First-principles data

Measurements on AuSn4 (Aea2) find a volume of 24.84 Å³/atom (diffraction). MACE-MPA-0 (machine-learned potential) gives η-AuSn4 (Ccce, #68) a volume per atom of 26.2 A^3/atom.
PBEsol+D3(BJ) predicts that In4GaSb5 (Imm2, #44) has a volume per atom of 32.8 A^3/atom.
Experimentally, YAs (Fm-3m) has a volume of 24.21 Å³/atom (diffraction). PBEsol gives rock-salt YAs a volume per atom of 23.7 A^3/atom.
PBE gives Cd2SSe (Cm) a volume per atom of 27.9 A^3/atom.
In experiments on SrTiO3 (I4/mcm), the volume is 11.84 Å³/atom (diffraction). rigid-ion Morse (force field) gives tetragonal SrTiO3 (I4/mcm, #140) (remark: doubtful) a volume per atom of 12.1 A^3/atom.
r²SCAN gives Sn3SiGe2C2 (Cmm2, #35) a volume per atom of 19.8 A^3/atom.
PET-OMAD-S (machine-learned potential) predicts that Hf2AlRu3 (P-3m1) has a volume per atom of 15.4 A^3/atom.
rigid-ion Morse (force field) gives TiSi3O8 (C222) (remark: doubtful: it relaxed to a cell whose proportions differ from the given one's by over 8%) a volume per atom of 9.6 A^3/atom.